Computed values

The (0001) facet of As1 Hf6 Sc3 Te23 Ti3 (P31m) was studied in the study of adsorption in HSE06 (starting from r2SCAN's structures), where its adsorption energy of COOH by HSE06 equals -0.64 eV, its adsorption energy of HCOO by HSE06 equals -0.42 eV and its adsorption energy of COOH less that of HCOO by HSE06 equals -0.21 eV. Within r²SCAN, HfZrN2Cl2 (R3m) is found to have a shear modulus of 19 GPa and a Young's modulus of 49 GPa. The (100) surface of LaY5W4Sb2O24 (P2) was studied in r²SCAN (remark: perhaps lowered by a distortion), where its surface energy equals 0.78 J/m². Within r2SCAN+rVV10, Ca2 I6 Li1 Rb1 (P1̄) is found to have a mean surface energy of the equilibrium shape of 0.17 J/m², a share of the equilibrium shape on its main form of face of 47 %, a flatness of the equilibrium shape of 2.21, an elongation of the equilibrium shape of 1.05, a sphericity of the equilibrium shape of 0.81 and a formation energy of a 5 nm particle of -1.633 eV per atom. ScSiTe3 (R-3) was studied in HSE06+D3, where its energy of formation equals -0.81 eV per atom. Within r2SCAN+rVV10, Nb3 S3 Se1 (P6₃/m) is found to have a shear modulus of 51 GPa and a Young's modulus of 129 GPa. Within r²SCAN, Zr2Sb2O7 (C2/c) is found to have a volume of 14.2 Å³ per atom. KVO3 (Pbcn) was studied in HSE, where its calculated band gap equals 4.77 eV. Experimentally, KVO3 (Pbcm) has a band gap of 3.1 eV (powder, 295 K, diffuse reflectance). The (114) facet of Cd2 Cu1 S4 Zn1 (I4̄2m) was studied in r²SCAN, where its surface energy equals 0.53 J/m². calcium iridate (C2/m) was studied in r²SCAN (remark: the magnetic order is undecided), where its largest atomic moment equals 0.45 μB, its magnetisation equals 0.00 T, its size of the spin polarisation at Fermi level equals 0.00 % and its lead of parallel spins over the best other order equals -4 meV per magnetic atom. As measured, CaIrO3 (Cmcm) has a saturation moment per atom of 0.008 μB (polycrystal, 5 K, SQUID magnetometry). H in an interstitial position in Ac3 Al1 O6 (Cmc2₁) was studied in r2SCAN, against HSE06's band edges, where its defect's donor level, below the conduction-band bottom equals 1.50 eV, its defect's acceptor level, above the valence-band top equals 3.66 eV, its defect's deepest level, from the nearer band edge equals 1.50 eV and its formation energy of interstitial H⁺ at the valence-band top, from H2 gas equals -2.21 eV. The (0001) facet of Ge1 Os4 Si3 (R3) was studied in r²SCAN (remark: may be polar), where its surface energy equals 2.33 J/m². Within r²SCAN, Au4AlO2 (R-3m) is found to have a volume of 13.8 Å³ per atom. Within r²SCAN, TaVNiPt5 (P4/mmm) (elements: metals) is found to have an energy of the cheapest swap of two unlike atoms of -0.41 eV. The (100) surface of CuTiRuO6 (P42nm) was studied in r²SCAN, where its surface energy equals 0.92 J/m². B1 Mg2 Pd6 (Fm3̄m) was studied in r²SCAN, where its density equals 8.87 g/cm³, its energy above competing phases equals -112 meV/atom, its cohesive energy equals 4.39 eV/atom and its states at Fermi level equals 0.25 per eV per atom. Within r²SCAN, the (10-2) surface of GdTa3O9 (P21/m) is found to have an ionization potential of 7.06 eV. Within r2SCAN+U, the (101) facet of wulfenite (lead molybdate) is found to have an ionization potential of 6.19 eV. Within r²SCAN, the (010) facet of Al1 Ru6 Si2 Ti3 (Fddd) is found to have a work function of 4.47 eV. CaLa2ZrO6 (P21) was studied in r²SCAN, where its density equals 5.58 g/cm³, its energy above competing phases equals 62 meV/atom and its cohesive energy equals 6.86 eV/atom. Within r²SCAN, Ir4 Sb3 Sn1 (Pmmn) is found to have a volume of 19.5 Å³ per atom. Within r²SCAN, Ba2 Li6 Mg1 O6 (R3̄) is found to have a bulk modulus of 79 GPa. Within r²SCAN, C4 Hf5 Pb2 (P3̄m1) is found to have an energy of formation of -0.82 eV per atom. Be1 Cd2 Te3 (Cc) was studied in derived from a search for surface states (r2SCAN+rVV10) (remark: may differ on a face or cut of like energy), where its share of the crystal's semilocal gap that the face keeps equals 100 %. Ac2 In1 O2 (I4/mmm) was studied in r²SCAN, where its shear modulus equals 29 GPa and its Young's modulus equals 73 GPa. MgTe (Pm-3n) was studied in r²SCAN, where its density equals 3.02 g/cm³, its energy above competing phases equals 113 meV/atom and its cohesive energy equals 2.94 eV/atom. Experiment gives MgTe (phase not stated) a cohesive energy of 2.86 eV per atom (heats of formation). Experiment gives MgTe (wurtzite, P63mc) a density of 3.85 g/cm³. Within r2SCAN+rVV10, Cu1 Hg1 I3 (C222₁) is found to have a calculated band gap of 0.92 eV. Within r2SCAN+rVV10, Ca10 Sb2 Te7 (I4̄m2) is found to have a bulk modulus of 40 GPa. Al2 Ni3 Si3 (Pmmn) was studied in r²SCAN, where its net moment equals 0.00 μB per atom. Be3 N3 Ta1 (P6₃/mmc) was studied in r²SCAN, where its shear modulus equals 211 GPa and its Young's modulus equals 500 GPa. Within r²SCAN, F6 Na1 Nb1 Rb2 (I4/mmm) (remark: the magnetic order is undecided) is found to have a largest atomic moment of 0.99 μB, a magnetisation of 0.14 T and a lead of parallel spins over the best other order of 0.0 meV per magnetic atom. Within r²SCAN, the (21-34) surface of Gd3YO6 (R-3) is found to have a surface energy of 1.24 J/m².